DFT results

PET-OMat-S+D3(BJ) (machine-learned potential) run on ordered Mg0.5Zn0.5Se (space group P63mc, no. 186), +2.4% equibiaxial strain in (0001) (remark: without LO-TO splitting) finished: maximum zone-center phonon frequency (no LO-TO splitting) = 318 cm-1
DFT (PBE) run on Br1 Cl1 Li1 Na1 (space group R3m, no. 160), +1.5% equibiaxial strain in (0001) (remark: without LO-TO splitting) finished: maximum zone-center phonon frequency (no LO-TO splitting) = 279 cm-1
MACE-MPA-0 (machine-learned potential) run on C2 Si1 Ti1 (space group P3m1, no. 156) (remark: without LO-TO splitting) finished: maximum zone-center phonon frequency (no LO-TO splitting) = 717 cm-1
PET-OMAD-S+D3(BJ) (machine-learned potential) run on h-ScN (remark: without LO-TO splitting) finished: maximum zone-center phonon frequency (no LO-TO splitting) = 527 cm-1 [experimental value: ScN (Fm-3m): highest zone-centre phonon = 340.7 cm⁻¹ (film, spectroscopic ellipsometry)]
DFT (PBE) run on S2 Ti1, free-standing 2D crystal (remark: without LO-TO splitting) finished: maximum zone-center phonon frequency (no LO-TO splitting) = 374 cm-1
DFT (PBEsol) run on ordered GeS0.5Se0.5, free-standing 2D crystal (remark: without LO-TO splitting) finished: maximum zone-center phonon frequency (no LO-TO splitting) = 312 cm-1
DFT (PBEsol) run on Ruddlesden-Popper Sr2TiO4 (space group I4/mmm, no. 139), +1.5% equibiaxial strain in (100) (remark: without LO-TO splitting) finished: maximum zone-center phonon frequency (no LO-TO splitting) = 555 cm-1 [experimental value: unstrained Sr2TiO4 (I4/mmm): highest zone-centre phonon = 578 cm⁻¹ (powder, Raman)]
rev-vdW-DF2 run on AlP (space group P63/mmc) (remark: without LO-TO splitting) finished: maximum zone-center phonon frequency (no LO-TO splitting) = 532 cm-1
DFT (LDA) run on Tl2SnTe3 (space group C2/m) (remark: without LO-TO splitting) finished: maximum zone-center phonon frequency (no LO-TO splitting) = 195 cm-1
DFT (PBE) run on O3 Sr1 Ti1 (space group R3m, no. 160), +2.25% equibiaxial strain in (11-20) (remark: doubtful: the cells may differ in a second way, such as a distortion that only some of them made, so their differences needn't come from the stated change; without LO-TO splitting) finished: maximum zone-center phonon frequency (no LO-TO splitting) = 555 cm-1 [experimental value: unstrained O3 Sr1 Ti1 (cubic perovskite, Pm-3m): highest zone-centre phonon = 546 cm⁻¹ (earlier experimental reports)]
PET-OMat-S (machine-learned potential) run on Ge1 Pt1 Ru3 Si3 (space group Pm, no. 6) (remark: without LO-TO splitting) finished: maximum zone-center phonon frequency (no LO-TO splitting) = 406 cm-1
DFT (PBEsol) run on Al1 Ga1 N1 P1 (space group Pmm2, no. 25) (remark: without LO-TO splitting) finished: maximum zone-center phonon frequency (no LO-TO splitting) = 577 cm-1